First-principles data

[HSE06] C4CoCsO4 (I-4, tetragonal): mean atomic volume = 20.0 Å^3/atom
[r2SCAN] O4TaY (P2_1, monoclinic): mean atomic volume = 11.9 Å^3/atom [experimental value: O4TaY (P2/c): volume = 12.25 Å³/atom (diffraction)]